Simulation summary

gamma-Si3N4 in Fd-3m, +3% biaxial strain in the (111) plane
functional: DD-RSH-CAM
computed Eg^dir: 4.582 eV
median of the optical transition energies: 11.89 eV
experiment: unstrained Si3N4 (Fd-3m): band gap = 4.85 eV (powder, soft X-ray emission and absorption)

ordered GaTe0.5Se0.5 in P63mc, -0.8% biaxial strain in the (0001) plane
functional: HSE06@PBE
computed Eg^dir: 1.250 eV
experiment: GaTe0.5Se0.5 (alloy, monoclinic, C2/m): band gap = 1.8 eV (nanostructure, photoluminescence)

CsCaSbCl6 in P312
functional: LDA
remark: doubtful: it relaxed to a cell whose proportions differ from the given one's by over 8%
computed Eg^dir: 3.038 eV

Sr3Ca3As4N2 in P-62m
functional: HSE06
computed Eg^dir: 1.654 eV